DFT results

LaNiO2 in P4/mmm was studied in HSEsol, where its elastic constant C33 equals 284 GPa, its elastic constant C44 equals 47.2 GPa and its elastic constant C66 equals 95.9 GPa.
Within r²SCAN+rVV10, olivine-type BeAl2O4 is found to have an elastic constant C33 of 537 GPa, an elastic constant C44 of 151 GPa and an elastic constant C66 of 151 GPa.
Within rVV10, half-Heusler ErPdBi is found to have an elastic constant C33 of 121 GPa, an elastic constant C44 of 36.6 GPa and an elastic constant C66 of 36.6 GPa.
Within optB88-vdW, marcasite-type FeSe2 is found to have an elastic constant C33 of 228 GPa, an elastic constant C44 of 69.4 GPa and an elastic constant C66 of 109 GPa.
Within vdW-DF3-opt2, LuNi2B2C in I4/mmm, #139 is found to have an elastic constant C33 of 315 GPa, an elastic constant C44 of 57.3 GPa and an elastic constant C66 of 147 GPa. Experiment gives it a C33 of 306.8 GPa (77 K, ultrasonic phase method), a C44 of 59.7 GPa (77 K, ultrasonic phase method) and a C66 of 157.1 GPa (77 K, ultrasonic phase method).
Within revPBE+D3, TlSe-type TlInSe2 is found to have an elastic constant C33 of 78.5 GPa, an elastic constant C44 of 15.2 GPa and an elastic constant C66 of 13.9 GPa. Experiment gives it a C33 of 83.54 GPa (single crystal, ultrasonic pulse-echo overlap), a C44 of 11.88 GPa (single crystal, ultrasonic pulse-echo overlap) and a C66 of 11.24 GPa (single crystal, ultrasonic pulse-echo overlap).
Within DFT (PBE), monticellite (CaMgSiO4) in Pnma, #62 is found to have an elastic constant C33 of 210 GPa, an elastic constant C44 of 56.1 GPa and an elastic constant C66 of 48.0 GPa.
Within optB88-vdW, orthorhombic CrAs is found to have an elastic constant C33 of 149 GPa, an elastic constant C44 of 50.2 GPa and an elastic constant C66 of 107 GPa.
Within rVV10, thenardite-type Cd2SiO4 is found to have an elastic constant C33 of 257 GPa, an elastic constant C44 of 20.7 GPa and an elastic constant C66 of 38.6 GPa.
coloradoite (HgTe) was studied in HSE06+D3, where its elastic constant C33 equals 58.9 GPa, its elastic constant C44 equals 22.1 GPa and its elastic constant C66 equals 22.1 GPa. Measurements on it find a C44 of 21.1 GPa (zinc blende, 300 K).
Within BLYP, Ca2CuO3 in Immm, #71 is found to have an elastic constant C33 of 228 GPa, an elastic constant C44 of 97.7 GPa and an elastic constant C66 of 28.3 GPa.
Hf2SnC MAX phase was studied in r²SCAN0, where its elastic constant C33 equals 275 GPa, its elastic constant C44 equals 109 GPa and its elastic constant C66 equals 86.7 GPa.